ordered TlGaS1.5Te0.5 [Pm] / DFT (r2SCAN) / D_calc 6.184 g/cm^3 / ⟨dNN⟩ 2.498 Å / cell length a 5.035 Å / cell parameter along the b axis 3.949 Å / c 10.43 Å / conventional-cell β 91.31 deg
ordered Ga1.5Al0.5NAs [Pm] / DFT (r2SCAN) / D_calc 5.293 g/cm^3 / ⟨dNN⟩ 2.051 Å / cell length a 4.946 Å / cell parameter along the b axis 3.593 Å / c 7.310 Å / conventional-cell β 90.22 deg
orthorhombic SrCuO2 / DFT (r2SCAN) / D_calc 5.640 g/cm^3 / ⟨dNN⟩ 2.102 Å / cell length a 3.392 Å / cell parameter along the b axis 11.30 Å / c 5.629 Å / mean distance d_avg of the 4 nearest atoms from the Cu site 1.945 Å [lab value: density = 5.32 g/cm³ (single crystal, X-ray density), a = 3.57, b = 16.32, c = 3.91 Å (300 K, on the paper's own axes)]
Ca2Ir4ZnPb3 [P-4m2] / DFT (r2SCAN) / D_calc 11.86 g/cm^3 / ⟨dNN⟩ 2.787 Å / cell length a 4.271 Å / c 11.80 Å / average distance from the Pb site to the atoms in its nearest-neighbour shell 2.677 Å
LuNi2TaO6 [R3] / hybrid DFT (HSE06) / D_calc 8.359 g/cm^3 / ⟨dNN⟩ 2.006 Å / cell length a 5.233 Å / c 14.31 Å / mean distance d_avg of the 6 nearest atoms from the Lu site 2.227 Å
ordered LuIn0.5Ga0.5CO [P3m1] / DFT-PBEsol / D_calc 8.837 g/cm^3 / ⟨dNN⟩ 2.122 Å / cell length a 3.452 Å / c 10.75 Å / mean distance d_avg of the 6 nearest atoms from the Lu site 2.357 Å
La3Tl [Pm-3m] / DFT-PBEsol / D_calc 8.404 g/cm^3 / ⟨dNN⟩ 3.514 Å / cell length a 4.969 Å / mean distance d_avg of the 12 nearest atoms from the La site 3.514 Å [lab value: a = 5.06 Å (diffraction)]
Ag2TiSe3 [Cmc21] / DFT-PBEsol / D_calc 5.896 g/cm^3 / ⟨dNN⟩ 2.428 Å / cell length a 11.55 Å / cell parameter along the b axis 7.018 Å / c 6.955 Å / mean distance d_avg of the 4 nearest atoms from the Ti site 2.403 Å
Cd2CoPtN [P4/mmm] / DFT (r2SCAN) / D_calc 10.81 g/cm^3 / ⟨dNN⟩ 2.205 Å / cell length a 4.720 Å / c 3.399 Å / mean distance d_avg of the 2 nearest atoms from the Cd site 2.360 Å
Hf2ZrSiSe8 [P-42m] / hybrid DFT (HSE06) / D_calc 6.850 g/cm^3 / ⟨dNN⟩ 2.520 Å / cell length a 6.433 Å / c 6.492 Å / average distance from the Se site to the atoms in its nearest-neighbour shell 2.577 Å
Ba2Cu2Cd2Te5 [C2/m] / hybrid DFT (HSE06) / D_calc 5.976 g/cm^3 / ⟨dNN⟩ 2.841 Å / cell length a 15.81 Å / cell parameter along the b axis 4.600 Å / c 10.50 Å / conventional-cell β 113.1 deg
Au6Si [R-3m] / DFT (r2SCAN) / D_calc 16.54 g/cm^3 / ⟨dNN⟩ 2.711 Å / cell length a 4.645 Å / c 19.51 Å / average distance from the Au site to the atoms in its nearest-neighbour shell 2.970 Å